When In4Ir2La3 (space group P-6) is calculated with r2SCAN meta-GGA, the electrons per atom (filled shells, In 5s) is 1.1, the band centre from the Fermi level (filled shells, In 5s) is -5.61 eV, the electrons per atom (filled shells, In 5p) is 2.0 and the band centre from the Fermi level (filled shells, In 5p) is -2.34 eV.
We ran r2SCAN+rVV10 on AsGaLa2 (space group Cmcm) and found that its volume is 29.3 Å³ per atom.
When F6Pd2Sr (space group C2/m) is calculated with r2SCAN+rVV10, the electron mass within layers is 0.58 m_e, the electron density of states mass is 1.7 m_e, the effective density of conduction states at 300 K is 5.5e+19 per cm³, the distance to the next conduction band is 0.46 eV, the hole mass is 8.0 m_e and the hole mass within layers is 7.2 m_e.
We ran r2SCAN meta-GGA on La2Ru3IrGe4 (space group P-4m2) and found that its formation energy is -0.78 eV per atom.
When ZnTeO4 (space group Pnc2) is calculated with r2SCAN meta-GGA, the nearest neighbours (Te–O) is 1.86 Å and the nearest neighbours (Zn–O) is 2.04 Å.
We ran r2SCAN+U on Cu3O12Pt4Y (space group Im-3) and found that its field gradient's asymmetry (O) is 0.97, its quadrupole coupling size (O) is 7.99 MHz and its highest NQR line (O) is 2.12 MHz.
We ran r2SCAN+rVV10 on C4H10N8O6Sr (space group P-1) and found that its electron density of states mass is 11 m_e, its effective density of conduction states at 300 K is 8.8e+20 per cm³, its distance to the next conduction band is 0.08 eV, its hole mass is 16 m_e, its hole density of states mass is 9.9 m_e and its effective density of valence states at 300 K is 7.8e+20 per cm³.
We ran HSE06 hybrid DFT on Mn5O8Sn (space group C2) and found that its sizes of the largest moments within atomic spheres (Mn) is 4.15 μB.
We ran r2SCAN meta-GGA on Ce2N6NpU (space group P2_1/c) and found that its states at the Fermi level per eV per atom of its element (N 2p) is 0.007.
When AgF2 (alpha-AgF2, Pbca) is measured, the band gap is 2.2 eV (ceramic, spectroscopic ellipsometry). When AgF2 (space group Cmce) is calculated with HSE06 hybrid DFT, the calculated least direct gap is 2.74 eV.
We ran r2SCAN+rVV10 on C12H12Br3N2Sb (space group P-1) and found that its field gradient Vzz (Sb) is 12.0 ×10²¹ V/m², its field gradient's asymmetry (Sb) is 0.93, its quadrupole coupling size (Sb) is 158 MHz and its highest NQR line (Sb) is 42.3 MHz.
We ran HSE06 hybrid DFT on H2HfTe (space group R3m) and found that its calculated least direct gap is 1.32 eV, its calculated band gap with spin-orbit coupling is 0.63 eV and its calculated least direct gap with spin-orbit coupling is 1.22 eV.
We ran r2SCAN meta-GGA on EuCd2 (space group Imma) and found that its bulk modulus is 40 GPa.
When ClLa3O8Si2 (space group C2/c) is calculated with r2SCAN meta-GGA, the electron mass (along b) is 24 m_e.
We ran r2SCAN meta-GGA on AgSn2 (space group I4/mcm) and found that its mean Bader basin volume (Ag) is 19.7 Å³ and its mean Bader basin volume (Sn) is 25.7 Å³.
We ran r2SCAN meta-GGA on ytterbium(II) fluoride (space group P4_2/mnm) and found that its colour CIELAB (L*) is 36, its colour CIELAB (a*) is -12, its colour CIELAB (b*) is 0.00 and its colour CIELAB (C*) is 12.
We ran r2SCAN+U on ZnTiW(PO4)3 (space group R3c) and found that its mean Bader basin volume (Zn) is 10.3 Å³, its mean Bader basin volume (Ti) is 7.2 Å³, its mean Bader basin volume (W) is 12.9 Å³, its mean Bader basin volume (P) is 2.8 Å³ and its mean Bader basin volume (O) is 15.3 Å³.
We ran r2SCAN meta-GGA on Hf2N2O (space group P1) and found that its shear modulus is 109 GPa, its Young's modulus is 282 GPa, its Poisson ratio is 0.29, its density is 10.5 g/cm³, its hydrostatic bulk modulus is 226 GPa and its universal anisotropy index is 0.03.
When CdCl8Mn3 (space group R-3m) is calculated with r2SCAN+U+rVV10, the largest spin moment within a sphere is 4.51 μB.
We ran r2SCAN+U on manganous phosphate (space group P-1) and found that its mean Bader basin volume (Mn) is 11.4 Å³, its mean Bader basin volume (P) is 2.7 Å³ and its mean Bader basin volume (O) is 14.7 Å³.
When AgF6KNa (space group C2) is calculated with r2SCAN meta-GGA, the mean spins with what they induce (Ag) is 1 μB.
We ran r2SCAN shifted to the HSE06 gap on LaScTcO6 (space group C2) and found that its refractive index at 589 nm (along b) is 1.83, its refractive index at 589 nm (at 51° from c) is 2.21 and its refractive index at 589 nm (at 25° from a) is 2.39.
When Ir3NiSc4 (space group I4/mmm) is calculated with r2SCAN meta-GGA, the bulk modulus is 161 GPa.
We ran r2SCAN+rVV10 shifted to the HSE06 gap on AsCsSe3 (space group P2_1) and found that its calculated onset above band gap is 0.02 eV, its onset of direct absorption at 10 per μm is 2.39 eV, its direct absorption at 589 nm is 1.3 per μm and its efficiency of an ideal solar cell 0.5 μm thick by direct absorption is 20.4 %.